Calculated properties

crystal  symmetry  system  method  remark  result  observed
Fr3(TeO3)I  P3  -  r2SCANh  -  E_form -1.55 eV/atom  -
ZnAlPO  C2/c  -  r2SCAN+rVV10  -  density ρ 3.54 g cm⁻³; decomposition energy (negative if stable) 76 meV/atom; cohesive energy per atom 4.51 eV/atom  -
CuAlO3  Fddd  -  r2SCAN+U  -  net spin moment 0.00 μB per atom  -
Zr3O  R-3c  (01-12) surface  DFT-r2SCAN  -  specific surface energy 1.98 J m-2  -
TlLaO3  Pnma  -  QSGW  -  minimum direct band gap (QSGW) 2.84 eV  -
MnO  F-43m  -  r2SCAN+U  -  net spin moment 0.00 μB per atom  -
Fe2AlB2  P4/mbm  -  DFT-r2SCAN  -  mean atomic volume 8.8 Å³/atom  Fe2AlB2 (Cmmm): volume = 9.28 Å³/atom (diffraction)
RbKBa5MgFe4W2O19  P3m1  -  DFT-r2SCAN  -  bulk modulus K 103 GPa  -
FeCo4  I4/m  -  DFT-r2SCAN  -  mean atomic volume 11.1 Å³/atom  -
LuGaO  R-3  -  DFT-r2SCAN  -  net spin moment 0.00 μB per atom  -
Zn3Fe2SiS8  Pc  -  DFT-r2SCAN  -  net spin moment 0.00 μB per atom  -
MgCr2ZrTe5  C2/m  -  r2SCAN+rVV10  the magnetic order is undecided  net spin moment 0.88 μB per atom  -
Rb2SrMn4P4  I4/mmm  -  r2SCAN+rVV10  -  bulk modulus K 33 GPa  -
LiMgTi4V2N8  C222  -  DFT-PBEsol  -  E_form -1.49 eV/atom  -
Ba2BiAlO6  Fm-3m  -  DFT-r2SCAN  -  E_form -2.45 eV/atom  -
Al2NbO5  P2_1/c  -  r2SCAN+rVV10  -  mean atomic volume 9.6 Å³/atom  -
V2CrB5  Cmcm  -  DFT-r2SCAN  -  mean atomic volume 7.9 Å³/atom  -
TiTa2O7  Pnna  spin-restricted  r2SCAN+rVV10  -  E_form -3.17 eV/atom  -
Hf2Mn3Si  P6_3/mmc  (11-22) slab  DFT-r2SCAN  -  work function φ 3.94 eV  -
CrRuO4  P2/c  -  r2SCAN+U  -  density ρ 5.96 g cm⁻³; decomposition energy (negative if stable) 5 meV/atom  -
NiMnSc2O6  P2_1/c  -  r2SCAN+U  -  theoretical band-gap energy 2.14 eV  -
Ba3IrO6  R-3  -  DFT-HSE06  -  net spin moment 0.00 μB per atom  -
Cs40Na10CrAg9Bi20  P-1  -  DFT-r2SCAN  -  mean atomic volume 47.1 Å³/atom  -
BiGaO3  Pnma  (120) slab  DFT-r2SCAN  -  specific surface energy 0.69 J m-2  -